Simulation summary

According to PET-OMAD-S (machine-learned potential), RuNb₂ (P-3m1) has a softest optical mode frequency at q = 0 (negative if unstable) of 155.2 cm-1.
At the Stillinger-Weber (force field) level, HgCd₃S₂Se₂ (R3m) (+3% biaxial strain in (10-10), no Poisson relaxation) shows a softest optical mode frequency at q = 0 (negative if unstable) of 45.23 cm-1.
At the SevenNet-0 (machine-learned potential) level, Al₂InScN₄ (P-4m2) (under 2.5 GPa pressure) shows a softest optical mode frequency at q = 0 (negative if unstable) of 118.9 cm-1.
At the LDA level, elemental gallium (Cmcm) (under 12 GPa pressure) shows a softest optical mode frequency at q = 0 (negative if unstable) of 46.62 cm-1.
According to PET-MAD-S 1.6 (machine-learned potential), HgAu₂SiSSe₃ (Cm) (keeping the Ag₂HgSiSSe₃ lattice) has a softest optical mode frequency at q = 0 (negative if unstable) of 17.72 cm-1.
According to PBEsol, Ca₂CO₄ (Pnma) (keeping the Ca₂SiO₄ lattice) has a softest optical mode frequency at q = 0 (negative if unstable) of 51.90 cm-1, a one-third of the trace of the high-frequency dielectric tensor of 3.128 and an isotropically averaged refractive index n(λ → ∞) of 1.769.
At the PBEsol level, PbRb₂I₄ (C2/m) shows a softest optical mode frequency at q = 0 (negative if unstable) of 31.44 cm-1, a one-third of the trace of the high-frequency dielectric tensor of 4.425 and an isotropically averaged refractive index n(λ → ∞) of 2.103.
According to LDA, Bi₃PS₂ (Immm) has a softest optical mode frequency at q = 0 (negative if unstable) of -51.32 cm-1.
At the r2SCAN level, α-SnS (Pnma) shows a softest optical mode frequency at q = 0 (negative if unstable) of 38.26 cm-1, an average κL at room temperature of 2.653 W m⁻¹ K⁻¹ and a Tr(κL)/3 at room temperature with zero isotopic mass variance of 2.724 W m⁻¹ K⁻¹. Measurements on it find a thermal conductivity of 3.03 W/(m K) (single crystal, 298 K, lattice part, before Se alloying).
At the SevenNet-0+D3(BJ) (machine-learned potential) level, BaHfP2O8 (P-3m1) shows a softest optical mode frequency at q = 0 (negative if unstable) of -59.66 cm-1.
At the PET-OMat-S (machine-learned potential) level, Sn₂VNb₃ (Amm2) shows a softest optical mode frequency at q = 0 (negative if unstable) of 93.88 cm-1.
According to PET-OMAD-S+D3(BJ) (machine-learned potential), sodium zirconium chloride (R-3) has a softest optical mode frequency at q = 0 (negative if unstable) of 49.65 cm-1.
According to MACE-MPA-0 (machine-learned potential), MgHg3S3Te (Pmn21) has a softest optical mode frequency at q = 0 (negative if unstable) of 18.78 cm-1.
According to r2SCAN, HfPd3 (Pm-3m) has a softest optical mode frequency at q = 0 (negative if unstable) of 110.1 cm-1.
At the PBEsol level, GaAl3N3P (Amm2) (at 6 GPa) shows a softest optical mode frequency at q = 0 (negative if unstable) of 77.30 cm-1.
According to r2SCAN, Cs3As2Cl9 (P-3m1) has a softest optical mode frequency at q = 0 (negative if unstable) of 43.15 cm-1, an average κL at room temperature of 0.405 W m⁻¹ K⁻¹, a lattice thermal conductivity κ⊥ (normal to c) at room temperature of 0.417 W m⁻¹ K⁻¹, a κph ∥ c at room temperature of 0.382 W m⁻¹ K⁻¹ and a Tr(κL)/3 at room temperature with zero isotopic mass variance of 0.405 W m⁻¹ K⁻¹.
According to HSE06, ZnCdYLa (P4mm) has a softest optical mode frequency at q = 0 (negative if unstable) of 82.09 cm-1.
At the HSE06 level, SnOs₂Ti (Fm-3m) (keeping the TiOs₂Ge lattice) shows a softest optical mode frequency at q = 0 (negative if unstable) of 221.5 cm-1.
At the r2SCAN level, Sn₂CdMgP₄ (I-4) shows a softest optical mode frequency at q = 0 (negative if unstable) of 72.54 cm-1, a one-third of the trace of the high-frequency dielectric tensor of 9.223 and an isotropically averaged refractive index n(λ → ∞) of 3.037.
At the SevenNet-l3i5+D3(BJ) (machine-learned potential) level, HgZnS₂ (P3m1) (keeping the ZnHgSe₂ lattice) shows a softest optical mode frequency at q = 0 (negative if unstable) of 27.41 cm-1.
According to rVV10, Al₄Ga₄TeSe₇ (P3m1) (under uniaxial strain of -1% in the [11-20] direction) has a softest optical mode frequency at q = 0 (negative if unstable) of 12.90 cm-1.
At the PBEsol level, zinc orthogermanate (I-42m) (keeping the Zn₂SiO₄ lattice) shows a softest optical mode frequency at q = 0 (negative if unstable) of 134.4 cm-1.
At the PET-MAD-S 1.6 (machine-learned potential) level, KMgBi (P4/nmm) (at 2 GPa) shows a softest optical mode frequency at q = 0 (negative if unstable) of 61.58 cm-1, an average κL at room temperature of 4.414 W m⁻¹ K⁻¹, a lattice thermal conductivity κ⊥ (normal to c) at room temperature of 5.532 W m⁻¹ K⁻¹, a κph ∥ c at room temperature of 2.177 W m⁻¹ K⁻¹ and a Tr(κL)/3 at room temperature with zero isotopic mass variance of 4.483 W m⁻¹ K⁻¹. In experiments on KMgBi (P4/nmm) at ambient pressure, the thermal conductivity is 3.4 W/(m K) (single crystal, in the basal plane, 300 K, steady-state heater and sink) and the thermal conductivity is 0.929 W/(m K) (single crystal, along c, 300 K, steady-state heater and sink).
According to PBEsol, Zn₂BeS₃ (Imm2) has a softest optical mode frequency at q = 0 (negative if unstable) of 93.43 cm-1, a one-third of the trace of the high-frequency dielectric tensor of 5.849 and an isotropically averaged refractive index n(λ → ∞) of 2.418.